DFT results

chalcopyrite copper aluminum sulfide (temperature: 300) was studied in HSE06, where its lattice thermal conductivity along the most conductive direction at 300 K from the Boltzmann transport equation with HSE06 equals 6.14 W m-1 K-1, its isotopically pure mean κL at 300 K (HSE06, BTE) equals 6.08 W m-1 K-1, its proportion of heat-carrying phonon scattering due to 4-phonon interactions at 300 K (Peierls-Boltzmann equation, HSE06 hybrid functional) equals 15.0 %, its phonon MFP at 50% of cumulative κL at 300 K from the HSE06 Boltzmann transport equation equals 196.3 nm, its κL along a at 300 K (HSE06, BTE) equals 6.03 W m-1 K-1 and its BTE-calculated LTC along the b axis at 300 K using HSE06 equals 6.03 W m-1 K-1.
Fe13Ti7O30 (P1) was studied in r²SCAN+U, where its magnetization M equals 0.08 μB/atom.
Within r2SCAN, Hf3Ru2 (I4/mmm) is found to have a mass density of 13.80 g cm⁻³, a signed distance to the hull of all other phases (positive above) of 27 meV/atom, a cohesive energy of 7.00 eV/atom and a total density of states (TDOS) at EF of 0.44 per eV per atom.
Ba2Al6O11 (Pnnm) was studied in PBE0, where its optical permittivity ε_opt equals 2.93, its lowest zone-center optical phonon frequency equals 44 cm-1 and its maximum zone-center phonon frequency with LO-TO splitting equals 939 cm-1.
germanium(IV) sulfate (Ge(SO4)2) (C2/c) was studied in r²SCAN+rVV10, where its enthalpy of formation equals -1.37 eV/atom.
Within Meep, on r²SCAN, Ca7In3N2 (Cmmm) is found to have a contrast of the reticle's dense line/space pattern of 95.0 % and a best focus (BF) difference between two pitches on the photomask of 15.4 nm.
indium gallium zinc oxide (ZnInGaO4) (R3m) was studied in HSE06, where its computed band-gap energy equals 3.01 eV. In the lab, ZnInGaO4 (R-3m) shows a band gap of 3.27 eV (powder, optical gap).
Within r2SCAN, the (010) surface of ScSi2 (Cmmm) is found to have a surface energy of 0.86 J/m².
Sr2CaCu6(BO3)6 (C2) was studied in r²SCAN+U, where its mass density equals 3.99 g cm⁻³ and its signed distance to the hull of all other phases (positive above) equals 32 meV/atom.
TaNbN (P4/nmm) was studied in r2SCAN, where its computed band-gap energy equals 0.00 eV.
SrLaFeRuO6 (Pc) was studied in r2SCAN, where its incompressibility equals 177 GPa.
Within HSE06, Sc2TiO5 (Cmc2_1) is found to have a computed minimum direct band gap of 5.09 eV, a mass density of 3.64 g cm⁻³ and a signed distance to the hull of all other phases (positive above) of -6 meV/atom.
Within r2SCAN, SrNiSn (P2_1/c) is found to have a degree of current spin polarization (negative when minority-spin dominated) of 0.00 %, a smallest principal value of the plasma frequency tensor of 1.56 eV, a free-carrier plasma frequency along the direction where it is highest of 2.68 eV, a resistivity–MFP product of 42.6 10⁻¹⁶ Ω m², a resistivity × electron MFP, best axis of 30.0 10⁻¹⁶ Ω m² and a ρ × λ (worst-case axis) of 74.9 10⁻¹⁶ Ω m².
BiCoO(AsO4) (P-1) was studied in r²SCAN+U (remark: without LO-TO splitting), where its highest phonon wavenumber at q = 0 (without LO–TO splitting) equals 832 cm-1.
Within r2SCAN, LaCoSi3 (I4mm) is found to have an increase in Raman shift of the highest-energy Raman-allowed mode under a linear compression of 1% of 16.8 cm-1.
Within HSE06, Hg3SeS2 (Imm2) is found to have a cell volume per atom of 27.1 A^3/atom.
BaYCuS3 (Cmcm) was studied in r2SCAN, where its cell volume per atom equals 23.2 A^3/atom.
Within r2SCAN, V5C2 (C2/c) is found to have a room-temperature resistivity of 74.4 micro-ohm cm.
zircon (ZrSiO4) (gap: HSE06, wavelength: 589, thickness: 500) was studied in r2SCAN, where its computed EP at the smallest direct gap equals 0.03 eV.
CrAsS3 (C2/m) was studied in HSE06, where its computed band-gap energy equals 1.06 eV.
chalcopyrite AIS was studied in perturbation theory (r²SCAN), where its ion-clamped dielectric constant passed to AMSET equals 6.6.
Within r²SCANh, Zn2Zr3O8 (P63mc) is found to have an enthalpy of formation of -2.96 eV/atom.
Within r2SCAN, In3AsP2 (Imm2) is found to have a magnetization M of 0.00 μB/atom.
Within r²SCAN+rVV10, Sn4S5 (I4/m) is found to have a Drude plasma frequency for E ∥ a of 3.16 eV, a b-axis plasma energy ħω_p of 3.16 eV, a c-axis plasma frequency of 3.97 eV and a free-carrier plasma frequency along the direction where it is highest of 3.97 eV.